We ran LDA on the RuIr (110) surface (No. 123) (7.7 Å film) and found that its theoretical band gap is 0.00 eV.
When the Si$_2$GeSn (11$\bar{2}$0) surface (No. 160) (4.1 Å film, hydrogen-capped) is calculated with HSE06, the theoretical band gap is 2.74 eV.
We ran HSE06@PBE on the CuPt-ordered GaAlAs$_2$ (11$\bar{2}$0) surface (8.0 Å film) and found that its theoretical band gap is 1.66 eV.
When the (10-11) surface of BaCd2P2 (P-3m1) (10.3 Å film) is calculated with RPBE, the theoretical band gap is 1.03 eV. Experiment gives bulk BaCd2P2 (P-3m1) a band gap of 1.51 eV (extrapolated with Varshni's formula, for 0 K, by photoluminescence).
We ran r2SCAN on YInScAlN4 (P2/m) and found that its theoretical band gap is 1.89 eV.
When TaAsO$_5$ (No. 62) is calculated with HSE06@PBE, the theoretical band gap is 4.93 eV.
We ran PBE+D3(BJ) on the (11-20) surface of Al2AsBi (R3m) (6.4 Å film) and found that its theoretical band gap is 0.00 eV.
When Sc3In2N5 (C2/m) is calculated with r2SCAN, the theoretical band gap is 1.83 eV.